First-principles data

In2PBr (Pmn21); PBE+D3(BJ); enthalpy of formation: -0.33 eV/atom
BaTe, (110) film, about 10 Å thick, with Pb for the outermost Ba; GGA-PBEsol; mean distance to the closest neighbouring atom: 3.196 Å; z_max − z_min of the atomic positions: 7.211 Å; dNN between a substituted site and the rest of the film: 3.111 Å
monoclinic AlGaO3 (Cm), neutral Ga-on-Al antisite defect (Ga(Al)) (6-fold site), 30-atom cell; GGA-PBE; avg. 1NN radial relaxation around the defect (+ outward, − inward): 0.064 Å; largest displacement of a host atom: 0.086 Å
Ti2Te2P, sheet; r²SCAN+rVV10; density of electronic states g(E) within roughly 0.4 eV on either side of the Fermi level: 0.388 states/eV per atom
tetragonal Al2AgCo (P4/mmm), neutral Ag vacancy (V(Ag)), 32-atom cell, from the pure elements; PW91 (remark: doubtful: it includes the strain energy of another functional's geometry); formation energy E_f: 0.26 eV
monoclinic Al6P2As3Sb (Cm); r²SCAN; enthalpy of formation: -0.57 eV/atom
CaCu5-type Ni5La; GGA-PBEsol; density of electronic states g(E) within roughly 0.4 eV on either side of the Fermi level: 1.078 states/eV per atom; spin polarisation of the electronic states near the Fermi level: -27.70 %; largest atomic spin magnetic moment: 0.332 μ_B
cubic Si3GeC4 (P-43m); PBE0; computed band gap Eg: 3.27 eV
Sb2S3 (R-3m), sheet, 1 layer; PBE+D3(BJ); energy of cleavage: 0.35 J m⁻²
tetragonal PdPt6Li (P4/mmm); RPBE; density of electronic states g(E) within roughly 0.4 eV on either side of the Fermi level: 1.050 states/eV per atom
InSn (Pm-3m); GGA-PBEsol; atomic volume: 25.9 A^3/atom
β-FeB, neutral interstitial B (B(i)), 32-atom cell; GGA-PBE; largest displacement of a host atom: 0.224 Å
MgZnO2 (P4/mmm), (110) surface, 12.6 Å film; rigid-ion Morse (force field); γ_surf: 1.05 J m⁻²
TiGe (P63/mmc), (0001) surface, 7.6 Å film; GGA-PBE; γ_surf: 1.19 J m⁻²
orthorhombic FePI (Pmn2_1), Se incorporated on the P sublattice (Se(P)), 1 in 8; GGA-PBEsol (remark: doubtful: the moment doesn't fit the electron count, so bands are partly filled on this k-mesh); net magnetic moment of the simulation cell (spin only): 0.697 μ_B; largest atomic spin magnetic moment: 0.169 μ_B
monoclinic Zn2Mg2SiGeS8 (C2/m), Al incorporated on the Zn sublattice (Al(Zn)), 1 in 4; GGA-PBEsol; ΔE_sub: -1.75 eV
MgO (Fm-3m), F substituting for O, 1 in 16; GGA-PBEsol; ΔE_sub: 2.81 eV
rhombohedral Ga2In3P3As2 (R3m); GGA-PBEsol; lowest zone-centre optic mode frequency (negative when imaginary): 35.86 cm⁻¹
rhombohedral Al3CuNiPt (R3m), Sn incorporated on the Al sublattice (Sn(Al)) (next to 3 Al, 3 Cu, 3 Ni and 1 Pt), 1 in 12; r²SCAN+SOC; density of electronic states g(E) within roughly 0.4 eV on either side of the Fermi level: 0.475 states/eV per atom
monoclinic MoWS2Se2 (Cm); PBE+D3(BJ); average interlayer spacing: 6.214 Å
CuO (P42/mmc); GGA-PBEsol; atomic volume: 10.7 A^3/atom [experimental value: CuO (C2/c): volume 10.11 Å³/atom (diffraction)]
CoVTe4 (P-6m2), Mo substituting for V, 1 in 4; PET-OMat-S (machine-learned potential) (remark: doubtful: it includes the strain energy of another functional's geometry); ΔE_sub: 0.28 eV
rhombohedral MgGeSi2O6 (R3), sheet, 1 layer; HSE06@PBE; computed band gap Eg: 4.53 eV
rhombohedral Tl3NS3 (R3m); PET-MAD-S 1.6 (machine-learned potential); enthalpy of formation: 0.01 eV/atom